{"compound": "Sc-Hf-Cu-Zn compound ScHfCuZn", "space_group": "P4mm", "method": "PET-OMAD-S (machine-learned potential)", "C44 [GPa]": 61.69, "ν_VRH": 0.319, "aggregate compressional wave velocity VP [km s⁻¹]": 4.230, "transverse sound velocity vt of the polycrystalline aggregate [km s⁻¹]": 2.183, "Debye temperature from elastic constants [K]": 282.6}
{"compound": "Sr₂ScSbO₆", "space_group": "C2/m", "method": "evGW0@r2SCAN", "computed Eg (direct) [eV]": 6.669}
{"compound": "MoPt2-type VNi₂", "method": "r2SCAN", "volume [Å³ per atom]": 11.1, "experiment": "volume 11.57 Å³/atom (diffraction)"}
{"compound": "ordered TiSe₁.₂₅Te₀.₇₅", "space_group": "P3m1", "method": "r2SCAN+rVV10", "lowest zone-center optical phonon frequency (negative if imaginary) [cm-1]": 11.80}
{"compound": "NaGaSiO₄", "space_group": "I4̄", "method": "PBEsol", "computed Eg (direct) [eV]": 4.367}
{"compound": "potassium silver zinc sulfide KAgZnS₂", "space_group": "P2/c", "method": "r2SCAN", "lowest zone-center optical phonon frequency (negative if imaginary) [cm-1]": 33.33, "one-third of the trace of the high-frequency dielectric tensor": 4.530, "long-wavelength refractive index n∞ averaged over polarisation directions": 2.128}
{"compound": "hexagonal Fe₃Sn", "system": "[112̄0], [0001] shear strain component = +5.4%", "method": "PBEsol", "remark": "without LO-TO splitting", "highest-frequency Γ mode without LO–TO splitting [cm-1]": 274}
{"compound": "Hg₆SSe₂Te₃", "space_group": "Pm", "method": "PBEsol", "remark": "without LO-TO splitting", "highest-frequency Γ mode without LO–TO splitting [cm-1]": 235}
{"compound": "W-Ir-Co compound W₂IrCo", "space_group": "I4/mmm", "method": "HSE06", "Debye temperature from elastic constants [K]": 431.3}
{"compound": "HfPt2O6", "space_group": "P-31m", "method": "PET-OMat-S (machine-learned potential)", "lowest zone-center optical phonon frequency (negative if imaginary) [cm-1]": 148.2, "lattice thermal conductivity (κxx + κyy + κzz)/3 at 300 K [W/mK]": 25.23, "κL (⊥ c, 300 K) [W/mK]": 28.62, "c-axis lattice thermal conductivity at 300 K [W/mK]": 18.46, "average κL at 300 K (isotopically pure) [W/mK]": 25.47}
{"compound": "Zn₃SeTeS", "space_group": "Cc", "method": "r2SCAN", "enthalpy of formation [eV atom⁻¹]": -0.77}
{"compound": "2H-niobium(IV) sulfide", "space_group": "P6₃/mmc", "system": "[11̄00], [0001] shear strain component = +6.75%", "method": "rev-vdW-DF2", "remark": "without LO-TO splitting", "highest-frequency Γ mode without LO–TO splitting [cm-1]": 400, "experiment": "unstrained NbS2 (3-layer polytype, R3m): highest zone-centre phonon 450 cm⁻¹ (Raman spectroscopy)"}
{"compound": "silicon(IV) oxide", "space_group": "P3̄m1", "method": "HSE06+D3(BJ)", "volume [Å³ per atom]": 9.1, "experiment": "SiO2 (P3221): volume 12.56 Å³/atom (298 K, diffraction)"}
{"compound": "Ca-Rh-Cd compound Ca₂Rh₃Cd", "space_group": "R3̄m", "system": "using the Ca₂Rh₃Zn cell parameters", "method": "PBEsol", "near-Fermi-level density of states (DOS, window half-width ≈ 0.2 eV) [states/eV per atom]": 0.701}
{"compound": "indium gallium phosphide In₂Ga₅P₇", "space_group": "R3m", "method": "r2SCAN", "enthalpy of formation [eV atom⁻¹]": -0.45}
{"compound": "zirconium palladium phosphide Zr₃Pd₄P₄", "space_group": "I4̄2m", "method": "r2SCAN", "volume [Å³ per atom]": 17.3}
{"compound": "Mg2Al3InO8", "space_group": "Cm", "method": "LDA", "enthalpy of formation [eV atom⁻¹]": -3.00}
{"compound": "Mg₂Hg₄S₃Se₃", "space_group": "P2/m", "method": "r2SCAN", "enthalpy of formation [eV atom⁻¹]": -0.53}
{"compound": "tin germanide SnGe₂", "space_group": "P3̄m1", "system": "(0001) plane strained biaxially by +1%", "method": "r2SCAN+SOC", "near-Fermi-level density of states (DOS, window half-width ≈ 0.2 eV) [states/eV per atom]": 0.037, "E(ε) − E(0) [meV per atom]": 2.232, "direction-averaged in-plane stress σip (positive for tension) [GPa]": 1.315}
{"compound": "Pt-Au-Cu compound Pt₃Au₂Cu", "space_group": "P3̄m1", "system": "ε_[11̄00] = -1.5%, uniaxial", "method": "PBEsol", "remark": "without LO-TO splitting", "highest-frequency Γ mode without LO–TO splitting [cm-1]": 245}
{"compound": "CdZn3Se3Te", "space_group": "R3m", "method": "v2-sregTM", "electron band mass [m0]": 0.12}
{"compound": "stannite-type Cu₂HgGeTe₄", "method": "HSE06", "computed Eg (direct) [eV]": 0.369}
{"compound": "wurtzite zinc monosulfide", "space_group": "P6₃mc", "system": "(101̄0) plane strained biaxially by +2%", "method": "M06-2X", "computed Eg (direct) [eV]": 5.879, "experiment": "unstrained ZnS (2H, P63mc): band gap 3.91 eV (2 K, gap at Gamma)"}
{"compound": "SrAgPO₄", "space_group": "I4̄", "system": "using the CaAgPO₄ cell parameters", "method": "r2SCAN", "remark": "without LO-TO splitting", "highest-frequency Γ mode without LO–TO splitting [cm-1]": 1044}